DFT results

Within r²SCAN, Sr3GaN3 [#176] is found to have a formation energy of -0.8 eV/atom.
K3Na3La4O9 [R3m] was studied in r²SCAN, where its formation energy equals -2.6 eV/atom.
Within r²SCAN, LiLa2RuAs [#160] is found to have a formation energy of -0.6 eV/atom.
Ca2SiS4 [#62] was studied in r²SCAN, where its formation energy equals -1.8 eV/atom.
CdSn2Cl6 [#166] was studied in r²SCAN+rVV10, where its formation energy equals -1.2 eV/atom.
Within r²SCAN, SrGa2O4 [#182] is found to have a formation energy of -2.4 eV/atom.
ZnCl2 [#166] was studied in rev-vdW-DF2, where its formation energy equals -1.2 eV/atom. In experiments on ZnCl2 (Pna21), the formation enthalpy is -415.1 kJ/mol (at 298 K).
LaRh [#221] was studied in PBE, where its formation energy equals -0.6 eV/atom. In the lab, LaRh (Cmcm) shows a formation enthalpy of -113 kJ/mol, or -0.584 eV/atom (298 K, high temperature calorimetry).
Hf2Se [#194] was studied in r²SCAN+rVV10, where its formation energy equals -1.0 eV/atom.
Within r²SCAN+rVV10, La3CO2 [#164] is found to have a formation energy of -2.2 eV/atom.
WN [#221] was studied in r²SCAN, where its formation energy equals -0.5 eV/atom. When WN (phase not stated) is measured, the formation enthalpy is -24 kJ/mol.
Li2MgZrO4 [#13] was studied in r²SCAN+rVV10, where its formation energy equals -3.0 eV/atom.
HoSbTe [#63] was studied in PBE, where its formation energy equals -1.0 eV/atom.
KLaF4 [#123] was studied in r²SCAN, where its formation energy equals -4.0 eV/atom.
Within r²SCAN+rVV10, Li3TcO5 [#2] is found to have a formation energy of -1.9 eV/atom.
NaLaPd2 [#225] was studied in r²SCAN, where its formation energy equals -0.5 eV/atom.